Calculated properties

1. LaRu$_4$P$_{12}$ (space group Im$\bar{3}$, #204): r²SCANh magnetic moment 0.03 Bohr magnetons per atom
2. pyrite-type RuO$_2$: B3LYP (remark: in its own antiferromagnetic order) magnetic moment 0.00 Bohr magnetons per atom
3. Fe3Si (space group Fm-3m): rev-vdW-DF2 magnetic moment 1.23 Bohr magnetons per atom [measured: saturation moment per atom = 1.2 μB (DO3, extrapolated to 0 K)]
4. K$_2$Mn(SO$_4$)$_2$·2H$_2$O (space group P$\bar{1}$, #2): HSE06 (remark: in its own antiferromagnetic order) magnetic moment 0.00 Bohr magnetons per atom
5. CsCl-type HfRu: PBEsol magnetic moment 0.00 Bohr magnetons per atom
6. GdB$_6$ (space group Pm$\bar{3}$m, #221): r²SCAN+D3 (remark: in its own antiferromagnetic order) magnetic moment 0.00 Bohr magnetons per atom
7. inverse Heusler Fe$_2$CoSi: vdW-DF2 magnetic moment 1.25 Bohr magnetons per atom [measured: saturation moment per atom = 1.3 μB (polycrystal, 1.8 K, SQUID magnetometry)]
8. delafossite CuFeO$_2$ (space group R$\bar{3}$m, #166): PBE+U (remark: in its own antiferromagnetic order) magnetic moment 0.00 Bohr magnetons per atom [measured: saturation moment per atom = 1.25 μB (delafossite, rhombohedral, powder, in a saturating field, 8 K, pulsed-field magnetization)]
9. EuF$_3$ (space group Pnma, #62): PBE+D3 magnetic moment 1.50 Bohr magnetons per atom
10. blue bronze K$_3$Mo$_{10}$O$_{30}$: HSE06+D3 magnetic moment 0.02 Bohr magnetons per atom
11. C14 HfMn$_2$ (space group P6$_3$/mmc, #194): r2SCAN (remark: in its own antiferromagnetic order) magnetic moment 0.00 Bohr magnetons per atom
12. brownmillerite-type Sr$_2$Co$_2$O$_5$ (space group Ima2, #46): vdW-DF-cx magnetic moment 0.13 Bohr magnetons per atom
13. CdCl2-type CoCl$_2$ (space group R$\bar{3}$m, #166): LDA (remark: in its own antiferromagnetic order) magnetic moment 0.00 Bohr magnetons per atom
14. Co$_2$SiO$_4$ (space group Pnma, #62): vdW-DF3-opt2 (remark: in its own antiferromagnetic order) magnetic moment 0.00 Bohr magnetons per atom
15. rhombohedral NiS: r²SCAN+D4 (remark: in its own antiferromagnetic order) magnetic moment 0.00 Bohr magnetons per atom
16. CeRu4P12 (space group Im-3): LDA magnetic moment 0.00 Bohr magnetons per atom